First-principles data

With PBEsol+SOC, we obtain for NiAs-type PtSb an electronic density of states near the Fermi level (within about 0.2 eV) of 0.476 states/eV per atom and an average v_F of 7.155 10⁵ m/s.
With HSE06, we obtain for MnFe7N2 in P4/mmm a largest atomic spin magnetic moment of 3.928 μB.
Calculations on Ta3W3N4 in P4mm (uniaxially strained by +0.5% along [110]) with MACE-MPA-0 (machine-learned potential) yield an average volume per atom of 11.7 Å3/atom.
With EAM (force field), we obtain for NiCu2Al3 in P4/mmm (remark: doubtful: it relaxed to a cell whose proportions differ from the given one's by over 8%) an average volume per atom of 14.5 Å3/atom.
Calculations on CsAgO in I4/mmm (initialized in the I-4m2 phase) with PBE yield a formation energy per atom of -0.78 eV/atom.
With HSE06@PBE, we obtain for A-type lutetium oxide in P-3m1 (+1.5% biaxial (0001) strain at constant perpendicular cell length) a calculated band gap of 5.61 eV. When unstrained Lu2O3 (Ia-3) is measured, the band gap is 5.5 eV (optical edge).
With PBEsol0, we obtain for ScAlN2 in C2/m a calculated minimum direct band gap of 4.150 eV.
Calculations on Sr2Sn2As3Cl3 in Cm (-2.25% biaxial (100) strain at constant perpendicular cell length) with rev-vdW-DF2 yield an average nearest-neighbor distance of 2.809 Å, a shortest bond length from Sr to its first coordination sphere of 2.808 Å and a maximum first-shell bond length around strontium of 3.245 Å.
Calculations on 27R-silicon carbide (uniaxially strained by -2.4% along [1-100]) with PBEsol yield an average volume per atom of 10.2 Å3/atom. Experiment gives unstrained SiC (27-layer polytype, R3m) a volume of 10.34 Å³/atom (diffraction).
With HSE06@PBE, we obtain for a sheet of WS2 (+1% biaxial strain in its plane) an ionisation energy of 5.90 eV.
With LDA, we obtain for CdMgSSe in P3m1 (+1% uniaxial strain along [1-100]) an average electron effective mass of 0.15 m_0.
Calculations on Ba2GaSbS6 in Fm-3m with LDA yield an electronic density of states near the Fermi level (within about 0.2 eV) of 0.447 states/eV per atom.